Mg2InPSe2 [Imm2, no. 44]; r²SCAN+rVV10; theoretical band gap 2.3 eV
Ag2HgSiS4 [I-42m]; DFT-HSE06; theoretical band gap 1.5 eV
monoclinic copper vanadium oxide (CuV$_3$O$_9$) [C2/c]; DFT-HSE06; theoretical band gap 2.2 eV
orthorhombic lithium orthovanadate (Li$_3$VO$_4$) [Pmn2$_1$]; DFT-HSE06; theoretical band gap 5.7 eV; vs experimental value: optical gap = 3.87 eV (single crystal, UV-visible transmission edge)
rhombohedral lead magnesium titanium oxide (PbMg$_3$Ti$_4$O$_{12}$) [R$\bar{3}$]; G0W0 with spin-orbit coupling; theoretical band gap 4.7 eV
monoclinic Ra$_3$SnSi$_3$Se [Cc], start: r²SCAN; GW (G0W0@r²SCAN); theoretical band gap 1.6 eV
HgV2O6 [C2/m]; DFT-HSE06; theoretical band gap 3.4 eV
trigonal ordered Cs$_{0.5}$Rb$_{0.5}$SnP [P3m1]; DFT-HSE06; theoretical band gap 1.1 eV
orthorhombic barium palladium zirconium oxide (Ba$_4$Pd$_2$ZrO$_8$) [Immm]; DFT-HSE06; theoretical band gap 1.7 eV
Ag3Ta4S8 [P63mc]; DFT-HSE06; theoretical band gap 0.0 eV
rhombohedral ordered Ba$_{3.5}$Sr$_{0.5}$Pb$_3$TiO$_{12}$ [R32]; DFT-HSE06; theoretical band gap 1.9 eV
Bi4Cu4S9 [Pnma]; DFT-r2SCAN; theoretical band gap 0.9 eV